{"compound": "C3NbTa2", "space_group": "#12", "method": "GGA-PBE", "a-axis length [Å]": 5.484, "cell length b [Å]": 9.512, "c [Å]": 3.167}
{"compound": "In3Sn", "space_group": "#65", "system": "substitutional Zn on the In site (next to 10 In and 2 Sn), 1 in every 24 substituted", "method": "GGA-PBE", "a-axis length [Å]": 6.930, "cell length b [Å]": 8.774, "c [Å]": 3.587, "mean distance between the dopant and its 12 nearest neighbours [Å]": 3.315, "ΔV/V (per-atom volumes) [%]": -1.114}
{"compound": "CaSb2Zn2", "space_group": "#164", "method": "GGA-PBEsol", "a-axis length [Å]": 4.422, "c [Å]": 7.330, "measured": "a = 4.434, c = 7.449 Å (trigonal CaAl2Si2 type, 173 K, single crystal x-ray diffraction)"}
{"compound": "hcp technetium", "space_group": "#194", "method": "GGA-PBEsol", "a-axis length [Å]": 2.722, "c [Å]": 4.355, "density [g/cm^3]": 11.63, "mean nearest-neighbor separation [Å]": 2.685, "minimum distance between any two atoms [Å]": 2.685, "measured": "a = 2.735, c = 4.388 Å (hcp, 298 K), density 11.5 g/cm³ (at STP)"}
{"compound": "CCrMoN", "space_group": "#156", "system": "substitutional Ti on the Mo site, 1 in every 9 substituted", "method": "GGA-PBE", "remark": "doubtful", "a-axis length [Å]": 2.810, "c [Å]": 5.433, "mean distance between the dopant and its 6 nearest neighbours [Å]": 2.163, "ΔV/V (per-atom volumes) [%]": -0.223}
{"compound": "InN2Sc", "space_group": "#166", "system": "substitutional Ge on the N site, in-plane biaxial strain of +1.2%, (0001) orientation (pseudocubic {111}), 1-in-14 substitution", "method": "GGA-PBEsol", "a-axis length [Å]": 3.291, "c [Å]": 15.89, "mean distance between the dopant and its 6 nearest neighbours [Å]": 2.517, "ΔV/V (per-atom volumes) [%]": 2.791}
{"compound": "Bi2OS2", "system": "substitutional Sn on the Bi site (4-fold site) in a sheet, 1 in every 8 substituted", "method": "GGA-PBEsol", "a-axis length [Å]": 3.892, "vertical distance between the top and bottom atoms [Å]": 11.27, "mean distance between the dopant and its 4 nearest neighbours [Å]": 2.236, "relative variation of the area per atom [%]": -1.178}
{"compound": "FeNiPt", "space_group": "#156", "system": "substitutional Cu on the Pt site, with 25% copper", "method": "GGA-PBEsol", "a-axis length [Å]": 2.603, "c [Å]": 6.238, "mean distance between the dopant and its 12 nearest neighbours [Å]": 2.610, "ΔV/V (per-atom volumes) [%]": -3.143}